B2 RuAl (Pm-3m), +2.4% biaxial strain in the (001) plane
functional: WC
theoretical band gap Eg: 0.00 eV
measured: unstrained RuAl (Pm-3m): band gap 0 eV (metallic, no gap)

Ta₅Nb (No. 10), +1.5% biaxial strain in the (001) plane
functional: DFT (r2SCAN)
volume: 18.3 Å³/atom

ordered Na₀.₇₅Li₀.₂₅S (No. 187), -2% uniaxial strain along [0001]
functional: HSE06@PBE
theoretical band gap Eg: 2.32 eV

Cd₅ZnSSe₅ (No. 6)
functional: SevenNet-l3i5 (machine-learned potential)
bulk modulus: 47 GPa

Ta₂NbC₃ (No. 164)
functional: DFT (PBE)
volume: 11.2 Å³/atom

InZnAlO₄ (No. 160)
functional: PET-MAD-S 1.6 (machine-learned potential)
remark: without LO-TO splitting
maximum zone-center phonon frequency (no LO-TO splitting): 775 1/cm

BaSrSb₄O₁₂ (No. 10), +2.25% uniaxial strain along [100], other dimensions held
functional: vdW-DF2
conduction-band effective mass: 0.39 mₑ

Ba₂BiTaO₆ (No. 148), -1.6% biaxial strain in the (0001) plane
functional: DFT (PBE)
theoretical band gap Eg: 2.49 eV
measured: Ba2BiTaO6 (R-3): band gap 3.2 eV (film, 40 nm, optical absorption)

SrCr2O4 (Pmn21)
functional: DFT (r2SCAN)
largest local magnetic moment (spin contribution): 2.850 Bohr magnetons

Hf₂ZrSiO₈ (No. 38), on the lattice of Hf2ZrTiO8
functional: DFT (PBEsol)
remark: doubtful
conduction-band effective mass: 1.14 mₑ

AlBN₂ (No. 6), -1.2% biaxial strain in the (001) plane
functional: HSE06@PBE
theoretical band gap Eg: 2.59 eV

K₂TeCl₆ (potassium hexachlorotellurate(IV)) (No. 14)
functional: DFT (PBE)
remark: doubtful: it includes the strain energy of another functional's geometry
ΔEf: -1.31 eV atom⁻¹